DFT results

1. ordered TlOCl0.5I0.5 (#25), +3.6% biaxial strain in the (001) plane, other dimensions held: r²SCAN+D3(BJ) strain energy 22.62 meV atom⁻¹, ⟨σ_∥⟩ (tension positive) 3.987 GPa
2. ordered KSe0.5S0.5 (#186), +4.5% biaxial strain in the (0001) plane: r²SCAN a-axis lattice constant 5.393 angstrom, lattice parameter c 10.74 angstrom, ρ_calc 2.324 g/cm3, mean nearest-neighbour distance 2.830 angstrom, smallest first-neighbour distance of sulfur 2.291 angstrom, maximum distance from S to its first-shell neighbors 2.291 angstrom
3. YCoGa2 (#63): r²SCAN (remark: without LO-TO splitting) top zone-centre optical mode 241 cm^-1
4. CsKPdI2Cl2 (#10): HISS electron effective mass m* 0.60 mₑ
5. ordered W0.5Mo0.5S0.25Se1.75 (#156): HSE06 calculated E_g^dir 1.056 eV
6. Ta2VCo2Ru (#12): r²SCAN+rVV10 formation energy per atom -0.22 eV/atom
7. ScIrCoGa (#216): PBEsol+DMFT largest long-lived d-shell local moment in the paramagnetic state 0.171 Bohr magnetons, highest instantaneous on-site magnetic moment of the d electrons 1.432 Bohr magnetons, quasiparticle mass renormalisation 1.378
8. Cs2Rb2OIBr (#107): HSE06 calculated E_g^dir 2.194 eV
9. Zr2MgAl (#47), on the lattice of Zr2ZnAl: PBEsol calculated band gap E_g 0.00 eV
10. BiAsO4 (#88): r²SCAN+rVV10 volume 12.5 Å^3/atom; vs lab value: volume = 12.58 Å³/atom (diffraction)
11. Nb2CSb MAX phase (P63/mmc): r²SCAN average DOS within approximately ±0.2 eV of the Fermi level 0.517 states/eV per atom
12. CoPd7 (I4/mmm): EAM (force field) Voigt–Reuss–Hill shear modulus 55.45 GPa, Young's modulus (Voigt–Reuss–Hill average) 152.3 GPa, C11 243.5 GPa, C12 180.1 GPa, C13 178.4 GPa, C33 241.9 GPa